DFT results

- VCrMo2N4 in P-3m1, 1 + 1 superlattice: DFT-PBE (remark: doubtful) volumetric mass density 7.853 g cm⁻³, mean NN distance 2.086 Å, cell length a 2.805 Å, c-axis lattice parameter 10.88 Å, avg. distance from Cr to its 6 NNs 2.047 Å, avg. distance from V to its 6 NNs 2.071 Å
- SSeZr, sheet, bilayer, one layer rotated by 180°, S directly above Se: HSEsol calculated direct band gap 1.850 eV
- TiWCo4Al2 in P4/mmm, 1 + 1 superlattice: EAM (force field) volume per atom 13.9 Å³ per atom
- HfZrN2 in P-6m2: optB88-vdW (remark: doubtful: it includes the strain energy of another functional's geometry) formation energy -1.92 eV/atom
- BaBiCdF in P4/nmm, tetragonal: PET-MAD-S 1.6 (machine-learned potential) formation energy -1.96 eV/atom
- MgCdCl4 in C2/m: revPBE+D3(BJ) (remark: doubtful: it includes the strain energy of another functional's geometry) formation energy -1.60 eV/atom
- WSeTe, sheet, two layers, turned 180°, Te over W: PBE+D3(BJ) interlayer binding energy Eb of the two sheets 0.595 J m-2
- ordered SnPbSSe0.5Te0.5 in Pm, monoclinic, superlattice with 2/2 periodicity: PET-OMAD-S (machine-learned potential) bulk modulus 37 GPa
- ordered YTa0.5Nb0.5O4 in P-4m2, tetragonal, superlattice with 1/1 periodicity: SevenNet-0 (machine-learned potential) volume per atom 15.2 Å³ per atom
- zinc blende aluminium antimonide: PBE+D3(BJ) formation energy -0.09 eV/atom [experiment: formation enthalpy -50.4 kJ/mol (298 K, tabulated standard enthalpy)]
- galena (lead monosulfide): rev-vdW-DF2 electron band mass 0.15 m_0 [experiment: electron mass 0.16 m_e (300 K, n-type, 1-17e17 cm-3, apparent Faraday mass assuming spherical energy surfaces, Faraday rotation)]
- HgInNaSr in P4/mmm, tetragonal, superlattice with 2/2 periodicity: DFT-PBE formation energy -0.31 eV/atom
- MoSe2 (molybdenum(IV) selenide), sheet, bilayer, parallel stacking, Se over Se: HSE06@PBE conduction band minimum below the vacuum level 3.54 eV
- WS2, sheet: DFT-HSE06 calculated direct band gap 2.406 eV
- ordered CdS0.5Te0.25Se0.25 in P-4m2, tetragonal, superlattice with 1/1 periodicity: SCAN electron band mass 0.10 m_0
- STeW, sheet, bilayer, one layer rotated by 180°, S directly above Te: DFT-PBE (remark: doubtful) conduction band minimum below the vacuum level 2.99 eV